tetragonal ScGa3Al2N6 (scandium gallium aluminum nitride) (space group P-4m2), neutral antisite gallium on the aluminum sublattice (GaAl), 48 atoms per supercell, pure elements as reference by r2SCAN meta-GGA → defect formation energy 1.91 eV
rhombohedral SrIn2P2 (strontium indium phosphide) (space group R-3m), (11-20) facet, 6.1-Å-thick slab by r2SCAN meta-GGA → mean distance to the nearest neighbour 2.601 Å, distance between the film's outermost nuclei 4.280 Å, shortest distance between two atoms 2.431 Å
trigonal TaSn4Se10 (tantalum tin selenide) (space group P-3m1) by DFT-LDA → density of states within about 0.4 eV of the Fermi level 0.212 states/eV per atom
monoclinic intermetallic Sr3Pt8Zn (space group Cm), neutral strontium vacancy defect (VSr) (next to 12 Pt and 4 Sr), 36 atoms per supercell, pure elements as reference by GGA-PBEsol → defect formation energy 3.08 eV
titanium trisulfide, neutral antisite titanium on the sulfur sublattice (TiS) (4-fold site) in a sheet, supercell size: 32 atoms by GGA-PBEsol (remark: doubtful) → work function 5.84 eV
GdAlF6 (space group Fm-3m) by SevenNet-0 (machine-learned potential) → volume 16.7 Å³ per atom
tetragonal MgHg2Zn2Te5 (magnesium mercury zinc telluride) (space group I-4m2), substitutional aluminum impurity at the magnesium site (AlMg), 1 in every 5 substituted by GAM (remark: doubtful: it includes the strain energy of another functional's geometry) → substitution energy 1.56 eV
W3Mo2S5Se5 (space group Cm), sheet, 1 layer by rVV10 (remark: doubtful) → ionization potential 5.50 eV
KIrSe2 (space group R-3m), (11-20) surface, 11.6 Å film by DFT-LDA → ionization potential 3.79 eV
orthorhombic intermetallic RuIrCo4(010) surface (space group Amm2), 7.8-Å-thick slab by r2SCAN meta-GGA (remark: doubtful: it includes the strain energy of another functional's geometry) → surface energy 2.59 J/m²
CsSbF4 (space group C2), Br substituting for F (1-fold site), 1 in 16 by WC → calculated widest gap near the Fermi level 3.956 eV, calculated gap between filled and empty levels 3.956 eV
monoclinic HfNb2Te6 (hafnium niobium telluride) (space group C2/m) by vdW-DF3-opt1 → density of states within about 0.2 eV of the Fermi level 0.546 states/eV per atom
hexagonal Nb2BGe (space group P6_3/mmc), neutral niobium vacancy defect (VNb), supercell size: 32 atoms by GGA-PBEsol → density of states within about 0.4 eV of the Fermi level 0.441 states/eV per atom
tetragonal intermetallic CrAl4(110) surface (space group I4/m), 9.1-Å-thick slab by HISS (remark: doubtful: it includes the strain energy of another functional's geometry) → surface energy 0.65 J/m²
TaTi5C4Si2 (space group P-3m1), W substituting for Ti (site 1 of 3), 1 in 20 by GGA-PBEsol → density of states within about 0.4 eV of the Fermi level 0.323 states/eV per atom
tetragonal intermetallic SrRhGa(101) surface (space group P4/nmm), 11.2-Å-thick slab by MVS → density of states within about 0.2 eV of the Fermi level 0.720 states/eV per atom
Y3InIr4O14 (space group R-3m) by GGA-PBEsol → density 8.918 g/cm³, mean distance to the nearest neighbour 2.030 Å, lattice constant a 7.176 Å, lattice constant c 17.22 Å, mean distance from Y to its 8 nearest neighbours 2.375 Å, mean distance from In to its 8 nearest neighbours 2.339 Å
tetragonal intermetallic MoPt3Cu2(110) surface (space group P4/mmm), 11.7-Å-thick slab by EAM (force field) → surface energy 2.34 J/m²
A15 Nb3Al (space group Pm-3n), Mg substituting for Al, 1 in 16 by GGA-PBEsol → density of states within about 0.4 eV of the Fermi level 1.244 states/eV per atom
monoclinic ordered InSe1.25S0.75 (space group Cm) by HSE06+D3(BJ) (remark: doubtful) → hole mass (harmonic mean over directions) 0.499 m_e
tetragonal intermetallic RhPtCu4 (space group P4/mmm) by PET-MAD-S 1.6 (machine-learned potential) → energy of formation -0.02 eV per atom
tetragonal La2Ir3RhGe4 (lanthanum iridium rhodium germanide) (space group P-4m2), neutral germanium vacancy defect (VGe) (site 1 of 3), supercell size: 30 atoms by HSE06 hybrid DFT → density of states within about 0.4 eV of the Fermi level 0.445 states/eV per atom
trigonal intermetallic MgRhGa (space group P31m), substitutional tin impurity at the magnesium site (SnMg), 1 in every 9 substituted by vdW-DF → density of states within about 0.4 eV of the Fermi level 0.378 states/eV per atom
trigonal HfZrO (hafnium zirconium oxide) (space group P3m1) by GGA-PBEsol → volume 15.4 Å³ per atom
rhombohedral HfSnPtSe6 (hafnium tin platinum selenide) (space group R3), two-dimensional structure, 2 monolayers by r2SCAN+D3(BJ) → cleavage energy 0.34 J/m²
tetragonal Al2CS (space group P-4m2), substitutional germanium impurity at the carbon site (GeC), 1 in every 8 substituted by HSE06 hybrid DFT (remark: doubtful) → calculated widest gap near the Fermi level 0.499 eV
orthorhombic ordered Sb2S1.5Se1.5 (space group Pmc2_1), two-dimensional structure, thickness 1 layer by HSE06@PBE → calculated band gap 1.63 eV [experiment: Sb2S1.5Se1.5 (alloy, Pnma): band gap = 1.33 eV (nanostructure, optical absorption)]
MgCu2O3 (space group Pmmn) by DFT-LDA → density of states within about 0.4 eV of the Fermi level 0.360 states/eV per atom
MgCuAgTiS4 (space group I-4) by PET-OMat-S+D3(BJ) (machine-learned potential) → energy of formation -0.91 eV per atom
tetragonal intermetallic TiRuAgAl (space group I-4m2), neutral antisite ruthenium on the silver sublattice (RuAg), supercell size: 36 atoms by MVS → density of states within about 0.4 eV of the Fermi level 0.533 states/eV per atom
trigonal SrLaCu2Sb2 (strontium lanthanum copper antimonide) (space group P-3m1), (11-20) facet, 8.8-Å-thick slab by GGA-PBEsol → calculated band gap 0.00 eV
rhombohedral RuGaF6 (ruthenium gallium fluoride) (space group R-3), neutral copper in an interstitial position (Cu_i), supercell size: 32 atoms by rev-vdW-DF2+U → net spin moment of the cell 3 μB, largest spin moment on one atom 0.653 μB